DFT results

Crystal & Symmetry & Case & Method & Remark & Result & experiment \\
\hline
Cu2HgSiSSe3 & Cm & - & DFT-HSE06 & - & calculated electronic band gap 1.16 eV & - \\
Ti3Si4C7 & R3m & -1% (10-10) biaxial strain & BEEF-vdW & - & strain energy per atom 3.061 meV atom⁻¹; half-trace of the in-plane stress tensor (compression negative) -4.179 GPa & - \\
LiBeAs & P6_3/mmc & - & TASK & - & calculated Eg^dir 3.023 eV & - \\
Cd4SSe3 & Cm & - & DFT-HSE06 & - & calculated electronic band gap 1.62 eV & - \\
MgZn3O4 & Cmmm & -3.6% uniaxial strain along [100], other dimensions held & RS-DDH & - & calculated Eg^dir 3.785 eV & MgZn3O4 (alloy, P63mc): band gap = 3.83 eV (film, optical absorption) \\
Ba4SiGeO8 & Pmn2_1 & - & r2SCAN-L & doubtful: it includes the strain energy of another functional's geometry & E_mix (ref. Ba2SiO4 and Ba2GeO4, both Pnma) 3.209 meV atom⁻¹ & - \\
K2H6SiO6 & R-3 & - & TASK & - & me* 0.51 m0 & - \\
Cs3H2F & Immm & +1.5% (001) biaxial strain & DFT-r2SCAN & without LO-TO splitting & maximum zone-center phonon frequency (no LO-TO splitting) 608 cm^-1 & - \\
LaIr2B2C & I4/mmm & - & MACE-MPA-0 (machine-learned potential) & - & atomic volume 13.2 A^3/atom & - \\
LaIrZn & P-6m2 & [1-100] axis strained uniaxially by +2.4% & DFT (LDA) & - & DOS within ~0.2 eV of EF 0.475 states/eV per atom; average Fermi velocity 4.134 10⁵ m/s; strain energy per atom 0.071 meV atom⁻¹; uniaxial stress (tension positive) -0.334 GPa & - \\
Y2In & P6_3/mmc & - & DFT-PBEsol & - & DOS within ~0.2 eV of EF 1.391 states/eV per atom & - \\
MgZn2P2 & P-3m1 & - & DFT-HSE06 & - & bulk modulus B 78 GPa & - \\
Mg2Cd2HgTe5 & R3m & - & DFT-PBEsol & - & Debye temperature ΘD from the average sound velocity 159.7 K & - \\
LaRh2Si2P & I4/mmm & - & r2SCAN+SOC & - & heat of formation -0.97 eV/atom & - \\
Zr2Pt2GaP & I-42d & - & PET-OMat-S (machine-learned potential) & - & bulk modulus B 140 GPa & - \\
β-Ge3N4 & - & - & DFT-HSE06 & - & calculated electronic band gap 3.76 eV & - \\
ScAgGa & Imm2 & - & DFT-r2SCAN & - & orientationally averaged unscreened plasma frequency 3.579 eV; bulk resistivity × MFP, directional mean 19.78 10⁻¹⁶ Ω m² & - \\
Sr2AuP & R-3m & - & DFT-HSE06 & - & calculated Eg^dir 1.112 eV & - \\
Pd4SnBi & F-43m & - & HISS & - & DOS within ~0.2 eV of EF 0.839 states/eV per atom; elastic constant C11 91.92 GPa; elastic constant C12 145.2 GPa; elastic constant C44 -54.04 GPa & - \\
WRhNi4 & F-43m & - & SevenNet-0 (machine-learned potential) & - & aggregate compressional wave velocity VP 5.431 km/s; polycrystalline shear wave velocity 2.631 km/s; Debye temperature ΘD from the average sound velocity 386.1 K & - \\
WMoO6 & R3m & pressure: 4 GPa & revPBE0 & - & calculated electronic band gap 4.22 eV & - \\
SrAg2GeS3Se & P1 & - & DFT-r2SCAN & doubtful & relative permittivity εr (electronic contribution, averaged over directions) 6.340; n∞ (orientational average) 2.518 & - \\
Ti3InB4 & Pmmm & - & MACE-MPA-0 (machine-learned potential) & without LO-TO splitting & maximum zone-center phonon frequency (no LO-TO splitting) 837 cm^-1 & - \\
Rh4Ni & I4/m & pressure: 2.5 GPa & DFT-PBEsol & - & atomic volume 12.8 A^3/atom & - \\